First-principles data

Within HSE06, AlVCdO4 (Imma) is found to have a net moment of 0.3 μB per atom. Co2YP2 (Fmmm) was studied in PBEsol, where its net moment equals 0.2 μB per atom. PtCoF6 (R-3) (biaxially strained by +1.6% in the (10-10) plane) was studied in revM11, where its net moment equals 0.4 μB per atom. Within LDA, AuNiRuV (Pmmm) is found to have a net moment of 0.0 μB per atom. When Ni3Fe (Pm-3m) is measured, the saturation moment per atom is 1.2 μB (Cu3Au type, ordered, approximate). Within PBEsol+SOC, L12 Ni3Fe (Pm-3m) is found to have a net moment of 1.2 μB per atom. Experiment gives CoFe2Ge (F-43m) a saturation moment per atom of 1.25 μB (polycrystal, 5 K, SQUID magnetometry at 5 T). CoFe2Ge (P4/mmm) was studied in PBEsol, where its net moment equals 1.3 μB per atom. Within SOGGA11, Co6Ti2ZrGe3 (Immm) is found to have a net moment of 0.5 μB per atom. NiIrCo3 (Cm) was studied in HSE06, where its net moment equals 1.6 μB per atom. Within rVV10, RuOF (P3m1) is found to have a net moment of 0.3 μB per atom. Within WC, CaCoF6 (R-3m) (on the lattice of BaCoF6) is found to have a net moment of 0.1 μB per atom. Within PBEsol+SOC, TaVMg2N4 (P2/m) is found to have a net moment of 0.2 μB per atom. Within LDA+SOC, WCu2MgO6 (R3) is found to have a net moment of 0.2 μB per atom. Within HSE03, Cu2FeBr4 (I-42m) is found to have a net moment of 0.0 μB per atom. Within r2SCAN, MnCdP (P4/nmm) is found to have a net moment of 1.3 μB per atom. MoKCs2F6 (Fm-3m) was studied in PBEsol, where its net moment equals 0.3 μB per atom. Ag8CuCo (Cmmm) was studied in PBEsol+SOC (remark: not the ground state), where its net moment equals 0.1 μB per atom. Al6MoWCo4 (I4/mmm) was studied in PBEsol, where its net moment equals 0.0 μB per atom. Within AM05, Fe2Pb2OS2F2 (I4/mmm) (6 GPa) is found to have a net moment of 0.8 μB per atom. CoFeBa4O6 (C2/m) was studied in LDA, where its net moment equals 0.4 μB per atom. RuLiF6 (R-3) was studied in PBEsol, where its net moment equals 0.4 μB per atom. Within r2SCAN, Pd3V (Pm-3m) (ε_[111] = +2.25%, uniaxial) (remark: not the ground state; doubtful) is found to have a net moment of 0.4 μB per atom. Ni5Pt (Cmmm) (at the lattice parameters of CoNi5) was studied in PBEsol, where its net moment equals 0.5 μB per atom. CoK2F2Br2 (C2/m) ((001) in-plane biaxial strain of +2%, no out-of-plane cell relaxation) was studied in optB88-vdW, where its net moment equals 0.4 μB per atom. Co2IrLa (C2/m) was studied in optB86b-vdW, where its net moment equals 0.5 μB per atom. Within rVV10, Cd2MnI5Cl (Cm) (+3% uniaxial strain along [100]) is found to have a net moment of 0.6 μB per atom. Co3FeMnSc (R3m) was studied in r2SCAN+rVV10, where its net moment equals 1.8 μB per atom. Within PBEsol+SOC, Ag5Ti3 (Amm2) is found to have a net moment of 0.3 μB per atom. NiPt2Sc (P4/mmm) was studied in WC, where its net moment equals 0.1 μB per atom. Fe2ErSi2 (I4/mmm) (biaxially strained by +1% in the (001) plane) was studied in rev-vdW-DF2+U, where its net moment equals 0.6 μB per atom. MoZrSe4 (C2/m) was studied in LDA, where its net moment equals 0.0 μB per atom. Within HSE06, Al2Mn3Fe (P4/mmm) is found to have a net moment of 2.4 μB per atom. Within PBEsol, Mn2OSe (Fdd2) (remark: doubtful: it relaxed to a cell whose proportions differ from the given one's by over 8%) is found to have a net moment of 0.0 μB per atom.